Calculated properties

Task: estimate the DFT-PBEsol result for In/Lu co-doped zinc-blende AlN (8.33% In and 8.33% Lu, as fractions of cation sites) (stress-free, one quasi-random Al40In4Lu4N48 cell) (remark: not checked against measurements).
Answer: a lattice parameter 4.483 Å

Q: What does DFT (LDA) give for NaCl-type ZnO with Zr on 2.08% of cation sites, compensated by 2.08% cation-site vacancies (stress-free, one quasi-random Zn46ZrO48 cell) (remark: not checked against measurements)?
A: The a lattice parameter is 4.220 Å.

Q: What does DFT-r2SCAN give for AlN with 6.25% cation-site Si doping compensated by 2.08% cation-site vacancies in the layered-hexagonal (h-BN-type) phase, layers held planar (clamped to the wurtzite phase's (0001) plane at 0% biaxial strain, one quasi-random Al44Si3N48 cell) (remark: not checked against measurements)?
A: The a lattice parameter is 3.098 Å and the lattice constant c is 4.440 Å.

Task: estimate the DFT-r2SCAN result for Sr/Ti co-doped zinc-blende GaN (25% Sr and 25% Ti, as fractions of cation sites) (stress-free, one quasi-random Ga24Sr12Ti12N48 cell) (remark: not checked against measurements).
Answer: a lattice parameter 4.789 Å

Task: estimate the DFT-PBEsol result for perovskite CaTiO₃ with 1 La and 1 Na both substituting for Ca per 8 formula units (lowest arrangement found, stress-free, space group Pm, pseudocubic axes a ≤ b ≤ c) (remark: not checked against measurements).
Answer: unit cell parameter a 3.811 Å, cell parameter along the b axis 3.815 Å, lattice parameter c 3.832 Å and V/Z 55.71 Å³

Q: What does DFT (LDA) give for NaCl-type ZnO with Sn on 4.17% of cation sites, compensated by 4.17% cation-site vacancies (stress-free, one quasi-random Zn44Sn2O48 cell) (remark: not checked against measurements)?
A: The a lattice parameter is 4.227 Å.

Q: What does DFT (LDA) give for Li/Nb co-substituted GaN in the layered hexagonal phase, kept flat, with cation-site fractions of 16.7% and 16.7%, respectively (stress-free, one quasi-random Ga32Li8Nb8N48 cell) (remark: not checked against measurements)?
A: The a lattice parameter is 3.349 Å and the lattice constant c is 4.547 Å.

Task: estimate the r2SCAN+rVV10 result for rutile-phase TiO₂ containing 2 Al in place of Ti and 1 vacant O site per 8 formula units (lowest arrangement found, (110) film clamped to the lattice of IrO2, space group Cm, the ideal rutile cell's axes a ≤ b) (remark: not checked against measurements; the film keeps a shear from its dopants' order).
Answer: unit cell parameter a 4.449 Å, cell parameter along the b axis 4.449 Å and lattice parameter c 3.161 Å

Task: estimate the r2SCAN+rVV10 result for V-doped rutile TiO₂ (4 V on Ti sites and 1 Ti vacancy per 12 formula units) (lowest arrangement found, stress-free, space group P1, the ideal rutile cell's axes a ≤ b) (remark: not checked against measurements; another form of the cell is lower in this method).
Answer: unit cell parameter a 4.581 Å, cell parameter along the b axis 4.581 Å, lattice parameter c 2.920 Å, V/Z 30.64 Å³ and largest deviation of α, β or γ from 90° 0.1 deg

Q: What does DFT-PBEsol give for TiB₂ (titanium diboride) [P6/mmm, No. 191] (AlB2-type structure)?
A: The unit-cell parameter a is 3.018 Å and the lattice parameter c is 3.186 Å.
When it is measured, a = 3.025, c = 3.226 Å (X-ray powder diffraction).

Task: estimate the DFT (LDA) result for polar orthorhombic (Pca21) HfO2 with Y on 6.25% of the cation sites and V on 6.25% of the cation sites (stress-free, one quasi-random Hf28Y2V2O64 cell) (remark: not checked against measurements).
Answer: a lattice parameter 5.203 Å, unit-cell edge b 4.974 Å and lattice constant c 5.009 Å

Task: estimate the DFT-PBEsol result for rutile TiO2 with 1 La for Ti and 1 Cl for O in 16 formula units (lowest arrangement found, stress-free, space group Cm, the ideal rutile cell's axes a ≤ b) (remark: not checked against measurements; the rutile cell can't hold a distortion that may lower it; its symmetry isn't settled).
Answer: unit cell parameter a 4.740 Å, cell parameter along the b axis 4.740 Å, lattice parameter c 3.004 Å, V/Z 33.64 Å³ and largest deviation of α, β or γ from 90° 4.5 deg